When a neutral Zn monovacancy (V$_\text{Zn}$) in MgZnO$_{2}$ [P$\bar{4}$m2] (32-atom cell) is calculated with r2SCANh, the calculated largest eigenvalue gap in the neighborhood of the Fermi level is 2.904 eV, the calculated E$_{gap}$ (HOMO-LUMO) is 0.237 eV, the total magnetization of the cell is 2 μ_B and the largest atomic spin magnetic moment is 0.327 μ_B. Experimentally, Mg0.5Zn0.5O (alloy) has a band gap of 4.5 eV (film, metastable solid solution).
We ran PBE on a Mg-on-Li substitution (Mg$_\text{Li}$) in tetragonal gamma-LiAlO$_{2}$ (1 in 8) and found that its calculated largest eigenvalue gap in the neighborhood of the Fermi level is 4.329 eV and its calculated E$_{gap}$ (HOMO-LUMO) is 0.000 eV.
When a neutral Sc monovacancy (V$_\text{Sc}$) (6-fold site) in Sc$_{2}$GaAlO$_{6}$ [Cm] (30-atom cell) is calculated with r2SCANh, the calculated largest eigenvalue gap in the neighborhood of the Fermi level is 3.104 eV, the calculated E$_{gap}$ (HOMO-LUMO) is 1.505 eV, the total magnetization of the cell is 3 μ_B and the largest atomic spin magnetic moment is 0.783 μ_B.
We ran PBE on a neutral Zn vacancy in HgZnTe2 [R3m] (28-atom cell) and found that its calculated largest eigenvalue gap in the neighborhood of the Fermi level is 0.544 eV and its calculated E$_{gap}$ (HOMO-LUMO) is 0.000 eV.
When a neutral Ca self-interstitial (Ca$_\text{i}$) in cubic CaF$_{2}$ (24-atom cell) is calculated with HSE06@PBE, the calculated largest eigenvalue gap in the neighborhood of the Fermi level is 8.651 eV and the calculated E$_{gap}$ (HOMO-LUMO) is 1.320 eV. Experimentally, undoped CaF2 (Fm-3m) has an optical gap of 11.11 eV (single crystal, synchrotron normal-incidence reflectance).
When a Se-on-Br substitution (Se$_\text{Br}$) in LiNaClBr [R3m] (under -1.5% of biaxial strain in the (0001) plane, 1 in 7) is calculated with PBE, the calculated largest eigenvalue gap in the neighborhood of the Fermi level is 3.486 eV and the calculated E$_{gap}$ (HOMO-LUMO) is 0.000 eV.
When SnSi$_{7}$Ge$_{8}$ [P1] is calculated with LDA, the calculated largest eigenvalue gap in the neighborhood of the Fermi level is 0.298 eV and the calculated E$_{gap}$ (HOMO-LUMO) is 0.298 eV.
We ran PBEsol on a neutral N monovacancy (V$_\text{N}$) (next to 1 In, 3 Sc and 2 Y) in YSc$_{2}$In$_{2}$N$_{5}$ [Cm] (30-atom cell) and found that its calculated largest eigenvalue gap in the neighborhood of the Fermi level is 0.433 eV and its calculated E$_{gap}$ (HOMO-LUMO) is 0.000 eV.